Calculated properties

| formula | space group | case | theory | remark | result | experimental value |
|---|---|---|---|---|---|---|
| Li2 Mg1 O8 P2 Pb1 | P3̄ | +0.8% uniaxial strain along [11-20] | CHGNet 0.3.0 (machine-learned potential) | - | E_strained − E_unstrained 0.221 meV/atom; axial stress under uniaxial loading (tensile positive) 0.705 GPa | - |
| Co2 Ni1 Se4 | Fd3̄m | - | r2SCAN | - | mean atomic volume 16.9 Å³ per atom | - |
| alpha-Bi₂Se₃ | - | -1% biaxial strain in the (0001) plane | GFN1-xTB (tight binding) | - | mean atomic volume 25.5 Å³ per atom | unstrained Bi2Se3 (R-3m): volume 28.38 Å³/atom (diffraction) |
| K6 P1 Sb1 Te8 | Amm2 | - | PBE | - | effective mass of electrons 0.55 m₀ | - |
| ordered Sn₀.₄Ge₀.₆Se₀.₆Te₀.₄ | R3m | +1.2% uniaxial strain along [010] | PBE | - | calculated band gap 0.36 eV | - |
| ScIn3O6 | R3 | -3% uniaxial strain along [0001] | PBEsol | - | mean transverse normal strain 0.803 % | - |
| Ca1 O6 Pb1 Sn1 Zr1 | F4̄3m | - | PBE | - | mass per unit volume 6.529 g/cm^3; average nearest-neighbor distance 2.229 Å; a 8.256 Å; ⟨dNN⟩ (Sn site, 6-fold coordination) 2.054 Å | - |
| half-Heusler LiInGe | F-43m | - | LDA | doubtful | density of states N(E) averaged over approximately EF ± 0.2 eV 0.035 states/eV per atom | - |
| ordered CsO₃I₀.₅Br₀.₅ | Cm | -2% biaxial strain in the (001) plane | PBEsol | without LO-TO splitting | highest phonon wavenumber at q = 0 (without LO–TO splitting) 784 cm⁻¹ | - |
| Co1 Fe2 Mn1 | C2/m | - | MEAM (force field) | - | modulus of rigidity (Hill average) 68.62 GPa; Hill-averaged Young's modulus 182.7 GPa; Poisson's ratio (Voigt–Reuss–Hill average) 0.331; longitudinal sound velocity vl (polycrystalline) 5.825 km s⁻¹; aggregate shear-wave velocity VS 2.926 km s⁻¹; θD from elastic constants 430.5 K | - |
| Mn1 Ni3 | P4/mmm | +0.8% uniaxial strain along [001] | PBE | - | magnetic moment 0.00 μB per atom | unstrained Ni0.75Mn0.25 (Pm-3m): saturation moment per atom 1.02 μB (atomically ordered) |
| CdZnH2F2 | Cmmm | - | vdW-DF-C09 | - | effective mass of electrons 0.33 m₀ | - |